With revPBE, we obtain for cubic Rh$_3$Ce (space group Pm$\bar{3}$m, #221) a magnetization M of 0.00 Bohr magnetons per atom.
Calculations on hexagonal LaBr$_3$ with r2SCAN0 yield a calculated band gap of 5.67 eV. In experiments on LaBr3 (P63/m), the optical gap is 5.4 eV (10 K, synchrotron luminescence excitation spectra).